With TASK, we obtain for ordered Sn0.5Si2.5N4 in No. 82 a theoretical energy band gap of 4.57 eV.
Calculations on AlB2-type manganese diboride in No. 191 with LDA yield a density of states within about 0.4 eV of the Fermi energy of 0.296 states/eV per atom and a maximum spin magnetic moment on a single atom of 2.169 μB. In experiments on it, the ordered moment is 2.6 μB (for Mn, by neutron diffraction).
Calculations on ordered Cd0.125Hg0.375Mg0.5S0.25Se0.75 in No. 8 (ε_[010] = -2%, uniaxial) with rSCAN yield a theoretical direct band gap of 0.628 eV.
With RPA@r2SCAN, we obtain for ScRh in No. 123 a formation energy of -1.04 eV per atom. When ScRh (Pm-3m) is measured, the formation enthalpy is -189 kJ/mol (powder, direct synthesis calorimetry).
With PBEsol, we obtain for GaSiO3 in P-31m an incompressibility of 150 GPa.
Calculations on Sr2CaRhS6 in P21/c with PET-OMat-S (machine-learned potential) yield an incompressibility of 55 GPa.
Calculations on Zn3In2Se6 in No. 146 (ε_[11-20] = +0.75%, uniaxial) with HSE06 yield a theoretical direct band gap of 1.897 eV, a hole effective mass m_h* harmonically averaged over directions of 0.411 m₀, an elastic strain energy of 0.231 meV/atom and a longitudinal stress in uniaxial tension (+) or compression (−) of 0.420 GPa.
Calculations on SrMg2Sb2O8 in No. 147 with r2SCAN yield an incompressibility of 71 GPa.